Simulation summary

- TiIrSi [Pnma], (010) surface, 5.8 Å film: DFT (PBEsol) calculated band gap 0.0 eV
- K<sub>2</sub>Se<sub>3</sub> [Cmc2<sub>1</sub>], (110) facet, d<sub>slab</sub> = 12.0 Å: HSE06@PBE calculated band gap 1.7 eV
- O<sub>2</sub>Ti [P3<sub>1</sub>21], (10-11) facet, d<sub>slab</sub> = 3.9 Å: LDA+U calculated band gap 3.6 eV [lab value: bulk O2Ti (anatase, I41/amd): band gap = 3.2 eV]
- Al<sub>3</sub>As<sub>5</sub>GaIn [Cm]: HSEsol calculated band gap 1.8 eV
- AlIn<sub>2</sub>P<sub>2</sub>Sb [Imm2]: DFT (PBEsol) calculated band gap 0.3 eV
- InN<sub>3</sub>ScY, (010) film, thickness: approx. 7 Å, indexing: ordered cell, substitution: Al for outermost Y: HSE06 hybrid DFT calculated band gap 1.7 eV
- NbO<sub>4</sub>Y [P2/c], (001) facet, d<sub>slab</sub> = 7.9 Å: WC calculated band gap 3.6 eV [lab value: bulk NbO4Y (C2/c): band gap = 4.4 eV (transmittance)]
- fcc Ir [Fm-3m]: rSCAN calculated band gap 0.0 eV [lab value: band gap = 0 eV (fcc, a metal, no gap)]
- MoS<sub>4</sub>W [C2/m], sheet, 1L: r2SCAN meta-GGA calculated band gap 1.9 eV [lab value: MoS4W (alloy, P63/mmc): optical gap = 1.87 eV (1 layer, reflectance contrast at room temperature)]
- Ge<sub>2</sub>RbRu<sub>2</sub> [Fddd]: DFT (PBE) calculated band gap 0.0 eV
- Al1 Ga1 In2 N4 [Pm, no. 6]: DFT-LDA calculated band gap 1.0 eV
- InAl2Sb3 [P3m1], (11-20) surface, 4.5 Å film: PBE0@PBE calculated band gap 2.6 eV
- diamond cubic Si: r2SCAN meta-GGA calculated band gap 0.8 eV [lab value: band gap = 1.12 eV (diamond structure)]
- Mg<sub>3</sub>O<sub>5</sub>Zn<sub>2</sub> [Immm], (001) facet, d<sub>slab</sub> = 7.5 Å: DFT (PBEsol) calculated band gap 0.9 eV
- AlGaS<sub>3</sub> [R-3]: DFT (PBEsol) calculated band gap 1.6 eV
- 2H-TaS2 [P63/mmc]: rev-vdW-DF2 calculated band gap 0.0 eV